First-principles data

1. HfTiO₄(001) slab in P2₁, monoclinic, 5.0 Å thick layer: PBE ionization potential 4.64 eV
2. CdZn3O4 in P3m1, (11-20) surface, 6.6 Å film: PBE+D3(BJ) ionization potential 5.95 eV
3. zinc-blende GaSb in F-43m, (110) surface, 4.3 Å film: LDA ionization potential 4.89 eV [lab value: ionisation energy = 4.91 eV ((110) face)]
4. antifluorite Mg₂Ge(111) slab, 11.0 Å thick layer: PW91 ionization potential 3.31 eV
5. SnO₂(110) slab in I4̄2d, tetragonal, 6.2 Å thick layer: r²SCAN ionization potential 8.08 eV [lab value: SnO2 (P42/mnm): ionisation energy = 8.6 eV]
6. BN, S dopant on a N site (S(N)) in a sheet, 1 out of 16: r²SCAN+D3(BJ) (remark: doubtful) ionization potential 2.99 eV
7. Ga2TeSe, sheet: r²SCAN (remark: doubtful) ionization potential 5.40 eV
8. WMoS₄, 2D form, biaxially strained in-plane by +1%: PBE ionization potential 5.83 eV